crystal; space group; system; method; remark; result; observed
YScIn2N4; Pmm2; uniaxial [001] strain of -3%, laterally clamped; GW (G0W0@HSE06); -; theoretical VBM–CBM gap 2.77 eV; -
ordered Cd0.8Hg0.2Se; I-4m2; -; Stillinger-Weber (force field); -; wavenumber of the lowest-lying optical phonon at the Brillouin zone centre (negative if imaginary) 46.71 cm⁻¹; -
AgAl4Si; P4/mmm; -; GGA-PBEsol; -; formation energy from the elements 0.03 eV per atom; -
Mg2NiIr; Fm-3m; -; r²SCAN; without LO-TO splitting; maximum zone-center phonon frequency (no LO-TO splitting) 342 cm⁻¹; -
ordered Ge0.75Si0.25; R3m; -1% isotropic strain within the (0001) plane; r²SCAN; -; (0001) out-of-plane strain 0.341 %; -
Ba2CdTe2F2; P-4m2; -; HSE; -; theoretical direct gap Eg,dir 2.567 eV; -
BaPdRhGe2; I-4m2; -; r²SCAN; -; "mass density 7.415 g cm⁻³; avg. NN distance rNN 2.665 Å; lattice parameter a 4.129 Å; unit-cell parameter c 12.93 Å; mean Pd-site bond distance (CN = 4) 2.462 Å"; -
TiRhNiAl; F-43m; -; optB88-vdW; -; V/N 13.6 Å^3/atom; -
Cu2CaGeSe4; I-42m; -; OFR2; -; theoretical direct gap Eg,dir 0.801 eV; -
SnReS3Se; P3m1; -; vdW-DF3-opt1; -; average DOS within approximately ±0.2 eV of the Fermi level 0.428 states/eV per atom; -
TiAg2In; Fm-3m; -; r²SCAN; -; electron-phonon resistivity at 300 K 27.8 uOhm cm; -
Ti2CO; I41/amd; -; GGA-PBEsol; -; bulk modulus B 244 GPa; -
MnFe2; Cmcm; -1.2% isotropic strain within the (100) plane; mBEEF; -; average DOS within approximately ±0.2 eV of the Fermi level 1.091 states/eV per atom; -
Cs2SrF4; I4/mmm; +0.5% isotropic strain within the (001) plane; HSE; -; theoretical VBM–CBM gap 7.58 eV; -
AgSbSn2; P4/mmm; -; r²SCAN; -; formation energy from the elements 0.25 eV per atom; -
Rb2BiSbO4; C2; -; PBEsol+D3(BJ); doubtful: it includes the strain energy of another functional's geometry; formation energy from the elements -1.55 eV per atom; -
Ti2VC3; P-3m1; -; HSE; -; "elastic stiffness constant C33 598.5 GPa; elastic stiffness constant C44 228.0 GPa; VRH Poisson's ratio 0.197; longitudinal sound velocity vl (polycrystalline) 10.64 km/s; polycrystalline transverse sound velocity 6.539 km/s; elastic-constant Debye temperature TD 1015 K"; -
CdY2SiO6; R-3; -; HSE; -; "mass density 5.920 g cm⁻³; avg. NN distance rNN 1.930 Å; lattice parameter a 5.574 Å; unit-cell parameter c 12.96 Å; mean Y-site bond distance (CN = 3) 2.222 Å"; -
ZrIrPtNi; Pmmm; -; HSE; -; formation energy from the elements -0.92 eV per atom; -
BaAgGa3; I4mm; -; MS1; -; average DOS within approximately ±0.2 eV of the Fermi level 0.412 states/eV per atom; -
NiSn; P63/mmc; -; r2SCAN+rVV10; -; V/N 16.8 Å^3/atom; volume 18.18 Å³/atom (diffraction)
CaMgSi2P4; I-4; -; r²SCAN; doubtful: the cell and its end members may not have kept one structure; ΔH_mix relative to MgSiP2 (I-42d) and CaSiP2 (I-42d) 50.62 meV atom⁻¹; -
Na3HCl2; P-3m1; -; GGA-PBEsol; -; formation energy from the elements -1.28 eV per atom; -
Zn2HfTiN4; P2/m; -; N12; -; bulk modulus B 221 GPa; -